First-principles data

With r2SCAN+rVV10, we obtain for ordered Ta0.625Nb0.375Co [Cm] a density of states within about 0.4 eV of the Fermi level of 0.610 states/eV per atom.
With HSE06, we obtain for a neutral vacancy on the gallium sublattice (V_Ga) (site 1 of 4) in Ga4N3As [Pmn21] (32 atoms/cell) a density of states within about 0.4 eV of the Fermi level of 0.186 states/eV per atom.
Calculations on Sc2Te [C2/m] with r2SCAN yield a density of states within about 0.4 eV of the Fermi level of 0.871 states/eV per atom.
Calculations on neutral antisite calcium on the antimony sublattice (Ca_Sb) (5-fold site) in Ca2MgPd4Sb3 [P-4m2] (30 atoms/cell) with r2SCAN+SOC yield a density of states within about 0.4 eV of the Fermi level of 0.385 states/eV per atom.
Calculations on a neutral vacancy on the zinc sublattice (V_Zn) in La5Zn2Te [I4/mcm] (32 atoms/cell) with HISS yield a density of states within about 0.4 eV of the Fermi level of 0.807 states/eV per atom.
Calculations on a neutral vacancy on the yttrium sublattice (V_Y) (12-fold site) in Y6RuGa2 [P31m] (27 atoms/cell) with r2SCAN (remark: doubtful: the average over energy may be far from the value at the Fermi level itself, and can even change the other way) yield a density of states within about 0.4 eV of the Fermi level of 0.894 states/eV per atom.
With LDA, we obtain for a neutral Sc vacancy in Mg7Sc [Fm-3m] (64-atom cell) a density of states within about 0.4 eV of the Fermi level of 0.715 states/eV per atom.
With HSE06, we obtain for a neutral Pd vacancy (site 1 of 4) in Pd5Bi2 [P-1] (28-atom cell) a density of states within about 0.4 eV of the Fermi level of 0.380 states/eV per atom.
Calculations on gold on the platinum site (Au_Pt) (site 3 of 4) in Pt9InSn2 [P4/mmm] (1 out of 36) with rev-vdW-DF2 yield a density of states within about 0.4 eV of the Fermi level of 0.417 states/eV per atom.
Calculations on a neutral vacancy on the tungsten sublattice (V_W) in WRh6Sn [P4/mmm] (32 atoms/cell) with r2SCAN+SOC yield a density of states within about 0.4 eV of the Fermi level of 0.825 states/eV per atom.
With SG4, we obtain for silver on the platinum site (Ag_Pt) in SrPtAl6 [P4/mmm] (1 out of 4) a density of states within about 0.4 eV of the Fermi level of 0.286 states/eV per atom.
Calculations on sodium on the strontium site (Na_Sr) in ordered Sr0.125Ca0.875 [Fm-3m] (1 out of 4) with r2SCAN-L yield a density of states within about 0.4 eV of the Fermi level of 1.160 states/eV per atom.
Calculations on platinum on the titanium site (Pt_Ti) in hexagonal titanium diboride (1 out of 8) with r2SCAN+SOC yield a density of states within about 0.4 eV of the Fermi level of 0.185 states/eV per atom.
Calculations on CoPtNi3Al3 [Pm] with OFR2 yield a density of states within about 0.4 eV of the Fermi level of 0.618 states/eV per atom.
With vdW-DF3-opt2, we obtain for Ba4Au3Zn [Pmm2] a density of states within about 0.4 eV of the Fermi level of 0.751 states/eV per atom.
With r2SCAN+SOC, we obtain for neutral antisite gold on the zinc sublattice (Au_Zn) in Au2Zn2In [I4/mmm] (25 atoms/cell) a density of states within about 0.4 eV of the Fermi level of 0.323 states/eV per atom.
Calculations on antimony on the tin site (Sb_Sn) (next to 3 Au and 3 Cu) in AuCu2Sn3 [P63/mmc] (1 out of 18) with BEEF-vdW yield a density of states within about 0.4 eV of the Fermi level of 0.370 states/eV per atom.
Calculations on bismuth on the yttrium site (Bi_Y) (12-fold site) in Y8Te [P-62m] (1 out of 24) with PBEsol yield a density of states within about 0.4 eV of the Fermi level of 1.201 states/eV per atom.
Calculations on Ca2Ni2Zn [Immm] with vdW-DF2 yield a density of states within about 0.4 eV of the Fermi level of 0.527 states/eV per atom.
Calculations on ErIr2Si2 [I4/mmm] with LDA+U (remark: doubtful: the cell isn't fully relaxed) yield a density of states within about 0.4 eV of the Fermi level of 0.503 states/eV per atom, a spin polarisation near the Fermi level of -42.56 % and a largest spin moment on one atom of 2.537 μB. Measurements on it find an ordered moment of 8.76 μB (for Er, neutron diffraction and Mössbauer study).
With optB88-vdW, we obtain for mercury on the zinc site (Hg_Zn) in SrPtZn [P-6m2] (1 out of 8) a density of states within about 0.4 eV of the Fermi level of 0.387 states/eV per atom.
With LDA, we obtain for BaIr2 [P4332] a density of states within about 0.4 eV of the Fermi level of 0.626 states/eV per atom.
Calculations on ScZnSn [Pnma] with r2SCAN yield a density of states within about 0.4 eV of the Fermi level of 0.497 states/eV per atom.
With PBEsol, we obtain for Sc4C2F [R-3m] a density of states within about 0.4 eV of the Fermi level of 0.589 states/eV per atom.